DFT results

[r2SCAN] N3ReTa4 (P-6m2): atomic volume = 12.2 Å³ per atom
[r2SCAN] NbPd2 (I4/mmm): B_0 = 209 GPa
[r2SCAN] Hf20N40Zn19 (Cm): modulus of rigidity (G) = 85 GPa, Young's modulus E = 222 GPa
[HSE06] Mg6V11TcO36 (Cm): theoretical band-gap energy = 2.02 eV
[r2SCAN+rVV10] Cs2C2O4 (cesium oxalate) (P21/c): atomic volume = 18.6 Å³ per atom [measured: volume 19.46 Å³/atom (diffraction)]
[r2SCAN+rVV10] Cu3Hf5In3Pt2Sn2 (R3m), Vac_Cu^{0} center, Cu-rich: E_form = 2.03 eV
[r2SCAN] Mn7Al17O32 (P-43m): modulus of rigidity (G) = 81 GPa, Young's modulus E = 214 GPa
[r2SCAN+rVV10] CoSbSe (P213): magnetic moment = 0.00 μ_B/atom
[revTPSS] BaN6Zr4 (P2/c), He_i center: difference in total cell magnetic moment (with minus without one interstitial He atom) = 0.00 μB
[r2SCAN] N6Sm5Zr (P63/mmc): modulus of rigidity (G) = 103 GPa, Young's modulus E = 258 GPa
[r2SCAN] Ni2PtSi6 (C2/c), (33-1) surface, no spin: surface formation energy = 1.11 J/m²
[HSE06] Ba3O9RaSr (P4/nmm): theoretical minimum vertical gap between the valence and conduction bands = 3.78 eV
[r2SCAN+rVV10] Sb2Se3 (antimony selenide) (P21/m): modulus of rigidity (G) = 16 GPa, Young's modulus E = 40 GPa
[r2SCAN] Hf4In2N3 (R-3m): B_0 = 160 GPa
[r2SCAN+U] Ba2FeTaO6 (barium iron tantalate) (Fm-3m): theoretical minimum vertical gap between the valence and conduction bands = 2.54 eV
[HSE06] CaMg2P2 (P-3m1): atomic volume = 21.5 Å³ per atom
[r2SCAN] HoNiGe3 (Cmmm), (131) surface, no spin: surface formation energy = 1.09 J/m²
[r2SCAN] As2Fe10GaGe2K (Pm): atomic volume = 15.2 Å³ per atom
[HSE06] ordered Ba0.25Sr0.75Te0.5Se0.5 (R3m): theoretical minimum vertical gap between the valence and conduction bands = 3.05 eV
[vdW-DF-cx] BP4RbSi3 (P21/m): atomic volume = 22.2 Å³ per atom
[r2SCAN+U] Mg3O16W4 (P-1): B_0 = 100 GPa
[HSE06] BiCaO6VZn (Pnma): theoretical minimum vertical gap between the valence and conduction bands = 4.46 eV
[r2SCAN+U] CoRhO3 (R3c): site magnetic moment (max.) = 2.31 μB, magnetization = 0.46 T, magnitude of the spin polarization at the Fermi level = 100 %, energy change from FM to the most stable non-FM ordering = 40 meV per magnetic atom
[r2SCAN+rVV10] CF6O2Te (R-3), (10-14) slab: valence band maximum below the vacuum level = 9.36 eV